Simulation summary

We ran DFT-PBE on ordered Ga1.5Al0.5O3 (Cm, #8) ((100) biaxial strain, ε = -0.5%) and found that its volume is 11 Å³/atom.

Experiment gives GaN (F-43m) a band gap of 3.28 eV (zincblende). When zinc-blende GaN (F-43m) is calculated with GW (G0W0 from PBE), the calculated band gap is 2.8 eV.

When Ga6N5P (P-6m2, #187) is calculated with PBE+D3, the calculated smallest direct gap is 0.287 eV.

We ran PBE+U on MnCrIn2O6 (P2_1/c, #14) and found that its largest spin moment on one atom is 3.880 μB.

We ran TPSS on Zn2CdMgO4 (P1, #1) (remark: doubtful: it includes the strain energy of another functional's geometry) and found that its energy relative to the Pm order is -1.160 meV/atom.

We ran PBE+U on Mn2PbNb2O9 (Cmc21) and found that its volume is 14 Å³/atom.

When Sn3Pb2CaO9 (P4mm, #99) is calculated with DFT-PBEsol, the density is 7.773 g/cm³, the mean distance to the nearest neighbour is 2.126 Å, the lattice constant a is 4.057 Å, the lattice constant c is 12.39 Å and the mean distance from the Sn site to its 5 nearest neighbours is 2.036 Å.

Experimentally, SrSnO3 (perovskite, Pnma) at ambient pressure has an optical gap of 4.06 eV. We ran PBEsol0 on cubic SrSnO3 (Pm-3m) (at 4 GPa) and found that its calculated band gap is 3.7 eV.

We ran DFT-HSE06 on TiCl4 (P2/c, #13) and found that its calculated smallest direct gap is 3.767 eV.

When TiLaGe (P4/nmm, #129) is calculated with DFT-r2SCAN, the magnetic moment is 0.1 μB/atom.

Experimentally, unstrained PbS0.5Se0.5 (alloy, Fm-3m) has a band gap of 0.33 eV (300 K). We ran DFT-PBE on ordered PbS0.5Se0.5 (R-3m, #166) ((11-20) biaxial strain, ε = +1%) and found that its calculated smallest direct gap is 0.498 eV.

When MgGeN2 (R3m) is calculated with DFT-PBE, the electron effective mass is 0.15 m_e.

We ran DFT-PBE on LiCuIn2Te4 (I-4) and found that its volume is 33 Å³/atom.

When AgK2Br3 (P-3m1, #164) is calculated with DFT-PBEsol, the lowest optical phonon at the zone centre (negative if imaginary) is 50.08 cm⁻¹, the mean electronic relative permittivity is 3.396, the long-wavelength refractive index (mean over directions) is 1.843 and the birefringence (extraordinary less ordinary index) is -0.104.

We ran DFT-PBE on thortveitite-type In2Ge2O7 (C2/m, #12) (+1.6% [100] uniaxial strain) and found that its hole mass (harmonic mean over directions) is 1.061 m_e, its energy relative to the unstrained cell is 1.196 meV/atom and its uniaxial stress, positive in tension is 1.947 GPa.

We ran DFT-PBE on AlGaO3 (R-3, #148) ((0001) biaxial strain, ε = +0.75%) and found that its strain normal to the (0001) plane is -0.433 %.

When FeMn2Te3 (R-3c, #167) (under an applied pressure of 8 GPa) is calculated with DFT-PBEsol, the density of states within about 0.4 eV of the Fermi level is 0.988 states/eV per atom.

When TiSe2 (P-3m1, #164) (cell parameters taken from HfSe2) is calculated with DFT (LDA) (remark: doubtful), the density of states within about 0.2 eV of the Fermi level is 0.292 states/eV per atom.

We ran MACE-MPA-0 (machine-learned potential) on InNbC2 (P63mc) and found that its volume is 16 Å³/atom.

When an isolated sheet of PbI2 (strained -1% along both in-plane axes) is calculated with PBE0@PBE, the electron affinity is 3.1 eV.

Experimentally, NbC (Fm-3m) has a zone-centre TO phonon of 17 THz, or 567 cm⁻¹ (zone-centre optical mode, TO and LO not distinguished). We ran MEAM (force field) on rock salt NbC (remark: without LO-TO splitting) and found that its highest zone-center phonon is 530 cm-1.

When InNO4 (P3_221, #154) (under uniaxial strain of -3% in the [11-20] direction, other dimensions fixed) is calculated with DFT-PBE, the energy relative to the unstrained cell is 5.362 meV/atom and the uniaxial stress, positive in tension is -5.071 GPa.

We ran DFT-PBEsol on TiAlSrLaO6 (F-43m, #216) (remark: doubtful) and found that its electron effective mass is 1.13 m_e.

When WZrC (P3m1, #156) ((11-20) biaxial strain, ε = -1.5%) is calculated with DFT-r2SCAN, the volume is 14 Å³/atom.

When ordered In1.5Al0.5O3 (R3, #146) ([1-100], [0001] shear strain component = +3.6%) is calculated with DFT-PBE, the energy relative to the unstrained cell is 3.152 meV/atom and the shear stress is 2.325 GPa.

We ran PET-MAD-S 1.6 (machine-learned potential) on Zr2Mo2C3Si (P63mc) (remark: without LO-TO splitting) and found that its highest zone-center phonon is 594 cm-1.

When NbO2 (I41/amd) is calculated with DFT-r2SCAN, the density of states within about 0.2 eV of the Fermi level is 0.231 states/eV per atom.

We ran PET-OMat-S (machine-learned potential) on AgW4Ta3 (Pm, #6) and found that its volume is 17 Å³/atom.

We ran GLLB-SC on Al3GaP2As2 (Pm, #6) (+2.4% [001] uniaxial strain) and found that its electron effective mass is 0.28 m_e.

When Ti2ZrBa3O9 (P4/mmm, #123) is calculated with DFT-PBEsol, the electron effective mass is 0.64 m_e.

We ran DFT-PBE on a sheet of Hf3Se5Te and found that its electron affinity is 4.9 eV.

When AlYBN3 (P3m1, #156) is calculated with GW (G0W0 from PBE), the calculated band gap is 2.5 eV.